MgZn2S3 in P3m1 by DFT (PBE) -> volume 21.1 Å³ per atom
Pb4S3Se in R-3m, -1% biaxial strain in the (0001) plane by optB88-vdW -> volume 28.0 Å³ per atom
collinsite (MgCa2H4P2O10), -2% (001) biaxial strain by vdW-DF-C09 -> hole mass (harmonic mean over directions) 2.801 m_e
Al2CoIr in P4/mmm, #123 by DFT (PBE) -> volume 12.7 Å³ per atom
TiRu2IrO8 in P2/m by SevenNet-0 (machine-learned potential) -> lowest optical phonon at the zone centre (negative if imaginary) -95.11 cm⁻¹
Cs2K3CuO2Te in P-4m2 by DFT (r2SCAN) -> density 3.396 g/cm³, mean distance to the nearest neighbour 2.593 Å, lattice constant a 5.766 Å, lattice constant c 8.917 Å, mean distance from the Cu site to its 2 nearest neighbours 1.799 Å
HfSi4CGe4 in R3m, #160 by LDA+SOC -> density of states within about 0.2 eV of the Fermi level 0.438 states/eV per atom
Fe5La4As8 in Amm2, #38 by DFT (PBE) -> energy of formation -0.72 eV per atom
2H-Ge, at p = 3 GPa by DFT (r2SCAN) (remark: without LO-TO splitting) -> top optical phonon 311 cm⁻¹ [experiment: Ge (4-layer polytype, P63/mmc) at ambient pressure: highest zone-centre phonon = 299 cm⁻¹ (powder, Raman)]
AsSbSTe2, two-dimensional structure, -2% equibiaxial in-plane strain by PBE+SOC -> theoretical smallest direct gap 0.786 eV
TiZrBa2O6 in Fm-3m, #225, at p = 2.5 GPa by hybrid DFT (HSE06) -> theoretical band gap 3.85 eV [experiment: TiZrBa2O6 (alloy, Pm-3m) at ambient pressure: band gap = 3.3 eV (diffuse reflectance)]
Cd3ZnS4 in P-43m, -1% biaxial strain in the (001) plane by Stillinger-Weber (force field) -> lowest optical phonon at the zone centre (negative if imaginary) 130.4 cm⁻¹
Ta3Nb3CN5 in Cm, +0.8% biaxial strain in the (001) plane by MACE-MPA-0 (machine-learned potential) -> volume 11.0 Å³ per atom
CrReBa2O6 in I4/mmm, #139 by DFT (r2SCAN) -> theoretical gap between filled and empty bands at the mesh's k-points, which can be wider than the band gap (0 if under 0.1 eV) 0.00 eV
AlGaIn2N4 in Pc, #7, -0.8% (001) biaxial strain by PET-OMat-S+D3(BJ) (machine-learned potential) -> energy relative to the unstrained cell 1.750 meV/atom, mean in-plane stress, positive in tension -2.772 GPa
NaCuRe2O8 in I-4 by DFT (PBEsol) -> volume 14.6 Å³ per atom
Sr2NaAsCl2 in P-6m2, #187 by DFT (PBEsol) -> volume 28.9 Å³ per atom
SnSiO4 in P21, #4 by DFT (PBEsol) (remark: doubtful) -> hole mass (harmonic mean over directions) 5.227 m_e
ZrGe2 in Fddd, #70 by DFT (PBE) (remark: doubtful: it includes the strain energy of another functional's geometry) -> energy of formation -0.52 eV per atom
SnSi7C8 in R3m, #160 by DFT (PBE) -> lattice constant a 3.156 Å, lattice constant c 62.22 Å, density 3.818 g/cm³, mean distance to the nearest neighbour 1.903 Å
GeSiO4 in P2/c, +1% biaxial strain in the (001) plane by DFT (PBE) -> mean electron mass 0.30 electron masses
Pt3PdSiGe3 in Pm, #6, -1.6% (010) biaxial strain by SevenNet-l3i5 (machine-learned potential) -> volume 16.4 Å³ per atom
Mn3GaN in Pm-3m, spins alternating (111) planes by DFT (PBEsol) -> net moment 0.00 μB per atom
InAlP2 in P-6m2 by DFT (PBEsol) -> mean Fermi velocity 3.696 10⁵ m/s